Computed values

* tetragonal CaAg₂Ge₂ (I4/mmm, No. 139): DFT-r2SCAN calculated band gap E_g 0.0 eV
* tetragonal InP (P4₂/mnm, No. 136): DFT-HSE06 calculated band gap E_g 1.5 eV; vs experimental value: InP (cubic (-43m), F-43m): band gap = 1.35 eV
* monoclinic ordered Hg₀.₅Zn₀.₂₅Cd₀.₂₅S (Cm, No. 8), (1,1) superlattice: DFT-HSE06 calculated band gap E_g 1.4 eV
* tetragonal HgGeSb₂ (I4̄2d, No. 122): DFT-r2SCAN calculated band gap E_g 0.0 eV
* orthorhombic MnCu₅ (Amm2, No. 38): DFT-HSE06 (remark: not the ground state) calculated band gap E_g 0.0 eV
* orthorhombic ZnHg₂TeSe₂ (Cmc2₁, No. 36): DFT-HSE06 calculated band gap E_g 0.6 eV
* tetragonal HfMn₂Co₂Zn (P4̄m2, No. 115), (2,2) superlattice: DFT-PBEsol calculated band gap E_g 0.0 eV
* A15 Mo3Al (Pm-3n): DFT-HSE06 calculated band gap E_g 0.0 eV; vs experimental value: band gap = 0 eV (a metal, no gap)